{"formula": "monoclinic Pt2AgAu", "sg": "P2/m, No. 10", "case": "-1% (001) biaxial strain", "xc": "DFT (PBEsol)", "remark": "without LO-TO splitting", "top zone-centre optical mode [cm⁻¹]": 213}
{"formula": "orthorhombic Ta4ZrNbW2Co4", "sg": "Amm2, No. 38", "case": "+0.75% (001) biaxial strain", "xc": "PET-OMAD-S (machine-learned potential)", "remark": "without LO-TO splitting", "top zone-centre optical mode [cm⁻¹]": 292}
{"formula": "MnP-type nickel monosilicide", "sg": "Pnma, No. 62", "case": "+2% (100) biaxial strain", "xc": "DFT (r2SCAN)", "remark": "without LO-TO splitting", "top zone-centre optical mode [cm⁻¹]": 397, "lab value": "NiSi (Pnma): highest zone-centre phonon = 398 cm⁻¹ (film, Raman scattering at room temperature)"}
{"formula": "trigonal RbPtO6I", "sg": "P312, No. 149", "case": "+1.6% (11-20) biaxial strain", "xc": "DFT (PBEsol)", "remark": "without LO-TO splitting", "top zone-centre optical mode [cm⁻¹]": 639}
{"formula": "TaTi3CN", "sg": "Cm", "xc": "PET-OMat-S (machine-learned potential)", "remark": "without LO-TO splitting", "top zone-centre optical mode [cm⁻¹]": 678}
{"formula": "tetragonal Ti3Cu4", "sg": "I4/mmm, No. 139", "case": "-2% (001) biaxial strain", "xc": "EAM (force field)", "remark": "doubtful: it relaxed to a cell whose proportions differ from the given one's by over 8%; without LO-TO splitting", "top zone-centre optical mode [cm⁻¹]": 279}
{"formula": "trigonal MgBe5S2Te4", "sg": "P3m1, No. 156", "case": "+3% [0001] uniaxial strain", "xc": "DFT (PBEsol)", "remark": "without LO-TO splitting", "top zone-centre optical mode [cm⁻¹]": 579}
{"formula": "rhombohedral ordered In0.4Ga0.4Al0.2P", "sg": "R3m, No. 160", "xc": "PET-MAD-S 1.6 (machine-learned potential)", "remark": "without LO-TO splitting", "top zone-centre optical mode [cm⁻¹]": 447}
{"formula": "Ge6SiC", "sg": "P3m1", "xc": "optB88-vdW", "remark": "without LO-TO splitting", "top zone-centre optical mode [cm⁻¹]": 599}
{"formula": "W2HfSi2C5", "sg": "P3m1", "xc": "PET-MAD-S 1.6 (machine-learned potential)", "remark": "without LO-TO splitting", "top zone-centre optical mode [cm⁻¹]": 835}
{"formula": "tetragonal Ag2Al", "sg": "I4/mmm, No. 139", "xc": "DFT (r2SCAN)", "remark": "without LO-TO splitting", "top zone-centre optical mode [cm⁻¹]": 212}
{"formula": "rhombohedral Ga7P3As3Sb", "sg": "R3m, No. 160", "xc": "GFN1-xTB (tight binding)", "remark": "without LO-TO splitting", "top zone-centre optical mode [cm⁻¹]": 339}
{"formula": "rhombohedral WAu5", "sg": "R32, No. 155", "xc": "DFT (PBEsol)", "remark": "without LO-TO splitting", "top zone-centre optical mode [cm⁻¹]": 153}
{"formula": "rhombohedral ordered MgSe0.25Te0.75", "sg": "R3m, No. 160", "case": "-0.8% (0001) biaxial strain", "xc": "DFT (r2SCAN)", "remark": "without LO-TO splitting", "top zone-centre optical mode [cm⁻¹]": 311}
{"formula": "tetragonal ordered Zn0.5Cd0.5O", "sg": "P4/mmm, No. 123", "xc": "MACE-MPA-0 (machine-learned potential)", "remark": "without LO-TO splitting", "top zone-centre optical mode [cm⁻¹]": 452}
{"formula": "Sb4Se4Br3Cl", "sg": "Cm", "xc": "PET-MAD-S 1.6+D3(BJ) (machine-learned potential)", "remark": "without LO-TO splitting", "top zone-centre optical mode [cm⁻¹]": 222}
{"formula": "orthorhombic Cu2HgGeSe2Te2", "sg": "Fmm2, No. 42", "case": "-0.8% (010) biaxial strain", "xc": "PET-OMAD-S (machine-learned potential)", "remark": "without LO-TO splitting", "top zone-centre optical mode [cm⁻¹]": 239}
{"formula": "rhombohedral magnesium zirconium trioxide", "sg": "R3c, No. 161", "xc": "rigid-ion Morse (force field)", "remark": "without LO-TO splitting", "top zone-centre optical mode [cm⁻¹]": 869}
{"formula": "rhombohedral Y2GeS", "sg": "R-3m, No. 166", "xc": "hybrid DFT (HSE06)", "remark": "without LO-TO splitting", "top zone-centre optical mode [cm⁻¹]": 242}
{"formula": "hexagonal SrHgSi", "sg": "P6_3/mmc, No. 194", "xc": "vdW-DF-cx", "remark": "without LO-TO splitting", "top zone-centre optical mode [cm⁻¹]": 265}
{"formula": "tetragonal ordered Cd0.25Zn0.75Se", "sg": "P-4m2, No. 115", "case": "+0.75% (110) biaxial strain", "xc": "CHGNet 0.3.0 (machine-learned potential)", "remark": "without LO-TO splitting", "top zone-centre optical mode [cm⁻¹]": 187}
{"formula": "orthorhombic ordered BaYAs0.5P0.5", "sg": "Imma, No. 74", "xc": "DFT (PBEsol)", "remark": "without LO-TO splitting", "top zone-centre optical mode [cm⁻¹]": 240}
{"formula": "orthorhombic ordered Mg0.5Zn0.5Se", "sg": "Pmc2_1, No. 26", "xc": "DFT (r2SCAN)", "remark": "without LO-TO splitting", "top zone-centre optical mode [cm⁻¹]": 294}
{"formula": "MoPt2-type VNi2", "case": "-0.8% (001) biaxial strain", "xc": "MEAM (force field)", "remark": "doubtful: it relaxed to a cell whose proportions differ from the given one's by over 8%; without LO-TO splitting", "top zone-centre optical mode [cm⁻¹]": 394}
{"formula": "rhombohedral PdSnTe2", "sg": "R-3m, No. 166", "xc": "DFT (PBEsol)", "remark": "without LO-TO splitting", "top zone-centre optical mode [cm⁻¹]": 138}
{"formula": "tetragonal Sc3Pd2Ru", "sg": "P4/mmm, No. 123", "xc": "MACE-MPA-0 (machine-learned potential)", "remark": "without LO-TO splitting", "top zone-centre optical mode [cm⁻¹]": 267}
{"formula": "trigonal ScAgTe2", "sg": "P-3m1, No. 164", "xc": "DFT (r2SCAN)", "remark": "without LO-TO splitting", "top zone-centre optical mode [cm⁻¹]": 228}
{"formula": "tetragonal ordered TiRhSb0.5As0.5", "sg": "P-4m2, No. 115", "xc": "hybrid DFT (HSE06)", "remark": "without LO-TO splitting", "top zone-centre optical mode [cm⁻¹]": 297}
{"formula": "orthorhombic V3TiC4", "sg": "Cmmm, No. 65", "xc": "hybrid DFT (HSE06)", "remark": "without LO-TO splitting", "top zone-centre optical mode [cm⁻¹]": 785}
{"formula": "rock-salt gallium mononitride", "xc": "GFN1-xTB (tight binding)", "remark": "without LO-TO splitting", "top zone-centre optical mode [cm⁻¹]": 96, "lab value": "GaN (F-43m): highest zone-centre phonon = 552 cm⁻¹"}
{"formula": "monoclinic In4AlGaP2As4", "sg": "Cm, No. 8", "case": "+1.5% equibiaxial strain in (001), other strain components zero", "xc": "hybrid DFT (HSE06)", "remark": "without LO-TO splitting", "top zone-centre optical mode [cm⁻¹]": 346}
{"formula": "trigonal Cu3AuInSn", "sg": "P3m1, No. 156", "xc": "SevenNet-l3i5 (machine-learned potential)", "remark": "without LO-TO splitting", "top zone-centre optical mode [cm⁻¹]": 152}